Simulation summary

formula, space group, system, theory, remark, result, measured
rhombohedral NaHSe, R-3m, -, MACE-MPA-0 (machine-learned potential), -, volume 20.3 Å³ per atom, -
Zn3GaAlSe6, R3m, -, LDA, -, volume 21.9 Å³ per atom, -
rhombohedral Al3CuNbTa, R3m, uniaxial strain ε = +1% along [1-100], PBEsol, without LO-TO splitting, highest zone-center phonon frequency 537 cm⁻¹, -
BaCa4Cd, P4/mmm, +1.5% biaxial strain in the (001) plane, r²SCAN, -, strain normal to the (001) plane -1.797 %, -
rhombohedral SnCaO3, R-3, "-3% strain along the [11-20] axis, no transverse cell relaxation", MACE-MPA-0 (machine-learned potential), -, lowest optical phonon at the zone centre (negative if imaginary) 146.0 cm⁻¹, -
tetragonal Ga2Te5, I4/m, +1.2% isotropic strain within the (001) plane, HSE06, -, calculated band gap 1.69 eV, "Ga2Te5 (I4/m): smallest direct gap 1.36 eV (film, optical absorption corrected for scattering)"
triclinic AgGeSiAsP2, P1, -, r²SCAN, -, formation energy -0.05 eV per atom, -
orthorhombic Al5N2P3, Imm2, -, r²SCAN, -, volume 15.8 Å³ per atom, -
orthorhombic Sn4SrSe2S3, Imm2, -, r²SCAN, -, density 5.121 g/cm³; mean distance to the nearest neighbour 2.917 Å; lattice constant a 4.217 Å; lattice constant b 5.944 Å; lattice constant c 21.13 Å; mean distance from Se to its 6 nearest neighbours 3.001 Å, -
trigonal ordered LiNbSe1.5S0.5, P3m1, -, LDA, -, elastic Debye temperature 402.9 K, -
trigonal Cu3Ti2Hf, P-3m1, -, PBEsol, -, net magnetic moment 0.39 μB per atom, -
Pt2IrZn, Cmmm, -, HSE12s, -, volume 14.3 Å³ per atom, -
monoclinic Cu4Cr, C2/m, -, r²SCAN, -, density of states within about 0.4 eV of the Fermi level 0.623 states/eV per atom; highest zone-centre vibration of the computed cell 278.4 cm⁻¹, -
TiAl3-type Pd3Ta, -, uniaxial strain ε = +3.6% along [100], HSE06, -, lowest optical phonon at the zone centre (negative if imaginary) 108.8 cm⁻¹, -
MnIn, P6/mmm, -2% uniaxial strain along [11-20], r²SCAN, -, "density of states within about 0.2 eV of the Fermi level 0.503 states/eV per atom; spin polarisation near the Fermi level -47.54 %; largest spin moment on one atom 3.879 μB; energy relative to the unstrained cell 3.534 meV/atom; uniaxial stress, positive in tension -2.544 GPa", -
orthorhombic ordered K0.25Rb0.75BrF, Amm2, -, SG4, -, mean electron effective mass 1.11 electron masses, -